First-principles data

Crystal & Space group & System & observed & Functional & Remark & Average volume per atom [Å³ per atom] \\
\hline
LiIBr2 & P6_3/mmc, no. 194 & - & - & SCAN & - & 31.1 \\
Zr2Hf2CN3 & P-3m1, no. 164 & - & - & OFR2 & - & 11.9 \\
wurtzite MgTe & - & -3% strain applied along the [11-20] axis & unstrained MgTe (P63mc): volume = 32.42 Å³/atom (diffraction) & LAK & - & 34.2 \\
Li3PSe3S & Cm & - & - & PBEsol & - & 21.5 \\
Al2In4NAs5 & Pm, no. 6 & - & - & PET-OMat-S (machine-learned potential) & - & 24.9 \\
AlGa3NAs3 & Pmm2, no. 25 & - & - & r²SCAN & - & 19.4 \\
AlIn3Sb4 & Pmm2, no. 25 & - & - & PBEsol & - & 33.1 \\
Ga2AlAg3Sc3Li3 & Imm2, no. 44 & - & - & MACE-MPA-0 (machine-learned potential) & - & 16.9 \\
Zn3Rh2Y & P6/mmm, no. 191 & - & - & PBEsol & - & 16.2 \\
Ir2Mg2P & P4/mbm, no. 127 & - & - & r2SCAN+SOC & - & 16.0 \\
InB4AsSb4 & R3m, no. 160 & - & - & r²SCAN & - & 20.6 \\
Li6OTe2 & P-3m1 & - & - & PBEsol & - & 16.0 \\
Ba4Hf3SnO12 & P4/mmm & - & - & MACE-MPA-0 (machine-learned potential) & - & 14.8 \\
BeHF & I2_12_12_1, no. 24 & - & - & SevenNet-l3i5 (machine-learned potential) & - & 11.0 \\
GaB2P3 & P3m1 & -0.8% biaxial strain in the (0001) plane & - & WC & - & 14.1 \\
AgGeP & R3m, no. 160 & - & - & PBEsol & - & 18.5 \\
AuAg2K3Cl6 & C2/m, no. 12 & - & - & PBEsol & - & 37.1 \\
Hf3Si2 & P4/mbm, no. 127 & (110)-plane biaxial strain: -1% & - & PBEsol & - & 17.3 \\
AlCu3 & P4/mmm, no. 123 & - & - & SevenNet-l3i5 (machine-learned potential) & - & 12.5 \\
MoS3 & Pbcn, no. 60 & - & - & PBEsol & - & 23.6 \\
Mg2CdSc6In3 & C2/m & - & - & HSE06 & - & 22.4 \\
PtNaPS4 & I4/mcm, no. 140 & - & - & PBEsol & - & 23.1 \\
Sc4Te3SeS3 & C2 & - & - & r²SCAN & - & 24.3 \\
GaAuHf & P-6m2, no. 187 & - & - & r2SCAN+SOC & doubtful: it relaxed to a cell whose proportions differ from the given one's by over 8% & 18.0 \\